Calculated properties

the mercury zinc sulfide HgZn4S5 [R3m] was studied in DFT-PBE, where its ΔE_f equals -0.71 eV per atom. Within PET-OMat-S (machine-learned potential), ZrSi3C2Ge2 [R3m] (remark: doubtful: it includes the strain energy of another functional's geometry) is found to have a ΔE_f of 0.11 eV per atom. SrPbTiSnO6 [P4/nmm] was studied in DFT-PBE, where its ΔE_f equals -2.24 eV per atom. Cu2InAlS4 [I-4] was studied in DFT (r2SCAN) (remark: doubtful: it includes the strain energy of another functional's geometry), where its ΔE_f equals -0.81 eV per atom. Ge2S2SeTe [P3m1] was studied in PBE+D3(BJ), where its ΔE_f equals -0.17 eV per atom. Within PET-MAD-S 1.6 (machine-learned potential), ScIn2GaN4 [P3m1] is found to have a ΔE_f of -0.65 eV per atom. the copper manganese phosphide CuMnP [P-62m] was studied in DFT-PBEsol, where its ΔE_f equals -0.21 eV per atom. the titanium molybdenum silicide TiMoSi4 [Amm2] was studied in DFT-PBEsol, where its ΔE_f equals -0.43 eV per atom. the strontium aluminum titanium oxide SrAl2TiO6 [P4/mmm] was studied in DFT-PBEsol, where its ΔE_f equals -2.75 eV per atom. Zn5SSe2Te2 [R3m] was studied in SevenNet-l3i5 (machine-learned potential), where its ΔE_f equals -0.60 eV per atom. Within DFT (LDA), NbMnSi2 [Pmn21] (remark: doubtful: it includes the strain energy of another functional's geometry) is found to have a ΔE_f of -0.47 eV per atom. stannite-type Cu2FeSnSe4 was studied in DFT-PBEsol, where its ΔE_f equals -0.21 eV per atom. In the lab, it shows a formation enthalpy of -254 kJ/mol, or -0.329 eV/atom (298.15 K, calorimetry of direct synthesis from the elements). LaH2F [P6/mmm] was studied in DFT (r2SCAN) (remark: doubtful: it includes the strain energy of another functional's geometry), where its ΔE_f equals -1.80 eV per atom. the vanadium tungsten molybdenum sulfide V2WMoS8 [P-6m2] was studied in DFT-PBE (remark: doubtful: it includes the strain energy of another functional's geometry), where its ΔE_f equals -0.87 eV per atom. Ba2PVO6 [P4/mmm] was studied in DFT-PBE, where its ΔE_f equals -2.26 eV per atom. the lanthanum lead tantalum oxide LaPb2TaO6 [C2/m] was studied in DFT-PBEsol, where its ΔE_f equals -2.38 eV per atom. intermetallic Hf2Rh [I4/mcm] was studied in PET-MAD-S 1.6 (machine-learned potential), where its ΔE_f equals -0.62 eV per atom. When Hf2Rh (Fd-3m) is measured, the formation enthalpy is -201 kJ/mol, or -0.693 eV per atom (give or take 0.016). Within PBE+D3(BJ), LiIn [Pm-3m] (remark: doubtful: it includes the strain energy of another functional's geometry) is found to have a ΔE_f of -0.34 eV per atom. Within RPBE, the scandium gallium nitride ScGaN2 [Cm] is found to have a ΔE_f of -1.05 eV per atom. the lanthanum aluminum germanide LaAl2Ge2 [P-3m1] was studied in DFT-PBE, where its ΔE_f equals -0.48 eV per atom. MgCd5Se3Te3 [P3m1] was studied in r2SCAN+SOC, where its ΔE_f equals -0.74 eV per atom. Within DFT-PBEsol, the tantalum molybdenum oxide TaMoO4 [Cmmm] is found to have a ΔE_f of -2.32 eV per atom. Within DFT-PBEsol, the hafnium vanadium selenide Hf2VSe6 [P-3m1] (remark: doubtful: it includes the strain energy of another functional's geometry) is found to have a ΔE_f of -1.07 eV per atom. Within MACE-MPA-0+D3(BJ) (machine-learned potential), a 2D form of tin sulfide SnS2 is found to have a ΔE_f of -0.46 eV per atom.